First-principles data

Formula & Symmetry & Case & Theory & Volume [Å³ per atom] & lab value \\
\hline
strontium calcium ruthenium oxide (Sr2CaRuO6) & #87 & (001) plane strained biaxially by -2.4% & HSE06 & 13.0 & - \\
intermetallic YNiIn & #189 & (10-10) plane strained biaxially by +2% & r²SCAN & 20.4 & - \\
intermetallic La2Co2Pb & #166 & - & r2SCAN+rVV10 & 29.0 & - \\
NbAg3 & Pm-3m & - & SevenNet-0 (machine-learned potential) & 18.2 & - \\
lead cadmium zinc selenide (PbCd2ZnSe4) & #6 & ordered Pm structure with 46% unlike-atom pairs & PET-OMat-S (machine-learned potential) & 30.4 & - \\
HfSi4C4Sn & Cm & -1.5% biaxial strain in the (001) plane & GAM & 13.3 & - \\
vanadium nickel silicide (VNi2Si3) & #72 & - & SevenNet-l3i5 (machine-learned potential) & 13.5 & - \\
LaScCu2O4 & P-3m1 & - & SCAN & 15.5 & - \\
CaCrCoC2 & I-4m2 & - & PET-OMat-S (machine-learned potential) & 12.5 & - \\
Ga4Al2N5P & #8 & 6 GPa & r²SCAN & 12.0 & - \\
Ge2H4O2SSe & #7 & 2 GPa & HSE06+D3 & 13.5 & - \\
GeC & #187 & - & r²SCAN & 11.1 & - \\
niobium molybdenum carbide (Nb4Mo2C3) & #156 & - & PBEsol & 13.3 & - \\
Sn6S2PoTe3 & C2/m & - & PBEsol & 28.8 & - \\
intermetallic Pd2Au5AgHg & #2 & ordered P-1 structure with 0% unlike-atom pairs & PBEsol & 16.7 & - \\
tantalum niobium carbide (TaNbC2) & #164 & 4 GPa & PBEsol & 12.7 & - \\
intermetallic Ag2Cu2Al & #44 & - & PBEsol & 14.2 & - \\
Co4CN & #43 & - & PBEsol & 8.8 & - \\
rubidium hafnium selenide (Rb4HfSe4) & #121 & - & r²SCAN & 49.8 & - \\
In5GaN5As & #8 & - & r²SCAN & 16.6 & - \\
magnesium cadmium zinc oxide (Mg2Cd3ZnO6) & #10 & -1% [010] uniaxial strain & SevenNet-l3i5 (machine-learned potential) & 12.3 & - \\
intermetallic Ti5WCo4 & #123 & 2.5 GPa & r²SCAN & 13.4 & - \\
intermetallic Zr6PdBi2 & #189 & - & r²SCAN & 22.8 & - \\
intermetallic Fe3Au8 & #12 & ferromagnetic (010) planes stacked antiferromagnetically & r²SCAN & 16.4 & - \\
ScVB2O6 & #148 & - & r²SCAN & 9.5 & - \\
C4H6 & #12 & (001) plane strained biaxially by -1.5% & rVV10 & 8.7 & - \\
C6H4N2O4 & #14 & - & PET-OMAD-S+D3(BJ) (machine-learned potential) & 10.1 & volume = 10.37 Å³/atom (90 K, diffraction) \\
Ti8V3CrIr4 & Pm-3m & - & PBEsol & 14.3 & - \\
ZrRu5Si4 & P4/mmm & - & PBEsol & 13.2 & - \\
Sn3Se2Te & Cmc21 & - & r2SCAN+rVV10 & 35.8 & - \\
CClN & #107 & - & vdW-DF3-opt1 & 21.9 & CClN (Pmmn): volume = 21.63 Å³/atom (diffraction) \\
Ar & #225 & 2 GPa & r2SCAN+D3(BJ) & 28.8 & - \\